Calculated properties

r2SCAN run on silver magnesium indium telluride AgMg2InTe4 in I-42m, #121 finished: net magnetization = 0.0 μB per atom
r2SCAN run on Hf3AuC2 in P63/mmc finished: D_calc = 13.87 g/cc, energy above the convex hull of competing phases = 16 meV per atom, atomization energy per atom = 7.20 eV atom⁻¹, electronic DOS g(E_F) = 0.60 per eV per atom
HSE06 run on orthorhombic BaGeO3 finished: formation enthalpy = -2.4 eV atom⁻¹
the study of adsorption in HSE06 (starting from r2SCAN's structures) run on copper mercury aluminum telluride CuHg2AlTe4 in Pmn21, #31, (110) surface plane finished: ΔE_ads(CO) at the HSE06 level = -0.41 eV
r2SCAN run on zinc molybdenum nitride ZnMoN2 in P63mc, #186, (10-10) surface plane finished: WF = 4.8 eV
r2SCAN run on intermetallic MnNi2 (116) surface in I41/amd, #141 finished: surface energy γ = 2.1 J/m²
r2SCAN+rVV10, for the best-conducting or the mean polarisation run on S1 Si1 Zr1 in P4/nmm, #129, wavelength: 633, thickness: 10 (remark: above a zero of ε1 at 1.09 eV that is too damped to count) finished: lowest plasmon energy ħω_p (highest-conductivity or averaged polarization) = 19.73 eV
r2SCAN run on As3 Ga4 N1 (110) surface in P-43m, #215 (remark: on the GaAs2 side of (110), next to As and Ga) finished: H2 dissociation barrier starting from the gas-phase molecule at the r2SCAN level = 0.505 eV, final-state energy for H2 dissociation onto adjacent sites (r2SCAN) = -0.05 eV, r2SCAN saddle-point energy for H2 dissociation = 0.51 eV
r2SCAN run on scandium iridium germanide Sc5Ir4Ge10 in P4/mbm, #127 finished: formation enthalpy = -0.7 eV atom⁻¹
HSE06 run on calcium oxide CaO in F-43m, #216 finished: theoretical energy band gap = 4.7 eV [expt.: CaO (Fm-3m): band gap = 6.9 eV (direct, from optical data)]
PBEsol run on Y2Ge in P-62m finished: formation enthalpy = -0.7 eV atom⁻¹
r2SCAN run on strontium samarium iron selenide SrSm2FeSe5 in I4/mcm, #140, (102) surface plane finished: surface energy γ = 0.4 J/m²
r2SCAN run on zirconium aluminum nitride Zr5Al3N in P63/mcm, #193 finished: lowest formation energy of an A_B + B_A antisite defect pair = 1.56 eV
r2SCAN+rVV10 run on CuZn3InS5 in P1, (01-2) surface finished: surface energy γ = 0.6 J/m²
r2SCAN run on intermetallic CaMg2Pt in Cmcm, #63, neutral magnesium monovacancy, Mg-rich growth conditions finished: energy of formation = 1.4 eV
r2SCAN run on potassium copper selenide KCuSe in P63/mmc, #194, neutral copper monovacancy finished: change in total supercell magnetisation on introducing a vacancy = 0.00 μ_B
r2SCAN+U run on Li1 Ni1 O4 P1 in Cmcm, #63 finished: shear modulus = 72 GPa, Young modulus = 183 GPa
r2SCAN+U run on copper nickel manganese oxide CuNiMnO4 in P4322, #95 finished: D_calc = 5.67 g/cc, energy above the convex hull of competing phases = 42 meV per atom
r2SCAN+rVV10 run on sodium rhodium antimonide NaRh2Sb in Fm-3m, #225 finished: atomic volume = 16 A^3/atom
r2SCAN run on platinum germanide Pt4Ge in Cmmm, #65 finished: surface energy γ of the lowest-energy face in its most stable termination = 1.09 J/m², Φ (lowest-energy face, lowest-energy termination) = 4.62 eV
r2SCAN+rVV10 run on Ti2ZnN in Cmcm, (130) surface finished: surface energy γ = 2.3 J/m²
r2SCAN run on wurtzite InN in P63mc, interstitial Zn finished: binding energy (BE) of one additional Zn atom = -2.96 eV, insertion voltage for a single Zn atom = -1.48 V, excess volume of the cell with one added Zn atom over the pristine cell = 17.8 Å³, ΔM_tot of the cell on adding one Zn atom = 0.00 μ_B
r2SCAN run on calcium hafnium oxide Ca6HfO8 in Fm-3m, #225 finished: D_calc = 4.20 g/cc, energy above the convex hull of competing phases = 12 meV per atom, atomization energy per atom = 6.12 eV atom⁻¹
r2SCAN run on Na1 O6 Si2 Tb1 in P-1, #2 finished: atomic volume = 14 A^3/atom
r2SCAN run on zirconium niobium telluride Zr4NbTe4 in I4/m, #87 finished: D_calc = 7.18 g/cc, energy above the convex hull of competing phases = -2 meV per atom, atomization energy per atom = 5.18 eV atom⁻¹, electronic DOS g(E_F) = 0.46 per eV per atom
r2SCAN run on cadmium uranium oxide Cd3UO6 in P21/c, #14 finished: D_calc = 8.22 g/cc, energy above the convex hull of competing phases = 12 meV per atom, atomization energy per atom = 4.66 eV atom⁻¹
RPA on RPBE's orbitals, for r2SCAN's lowest face run on delta-Pd2Al3 finished: E_surf (RPA) = 1.52 J/m²
r2SCAN run on mercury beryllium selenide HgBe2Se3 in Cmc21, #36, spin-paired calculation finished: atomic volume = 20 A^3/atom
HSE06+D3 run on BaGa2SiS6 in P1 finished: theoretical minimum direct band gap = 3.79 eV, bandgap calculated with spin–orbit coupling (SOC) = 3.64 eV, D_calc = 3.77 g/cc, energy above the convex hull of competing phases = -22 meV per atom [expt.: BaGa2SiS6 (alloy, R3): band gap = 3.75 eV; BaGa2SiS6 (trigonal, R3): band gap = 3.75 eV, density = 3.622 g/cm³ (calculated from lattice parameters, X-ray)]
r2SCAN run on As3 Cd2 P1 Si2 in C2, #5 finished: atomic volume = 23 A^3/atom
r2SCAN run on MgZn2-type BaMg2, hydrogen at an interstitial site finished: ΔM_tot of the cell on adding one H atom = 0.00 μ_B
r2SCAN run on yttrium zirconium antimonide YZrSb in I4/mmm, #139 finished: formation enthalpy = -0.9 eV atom⁻¹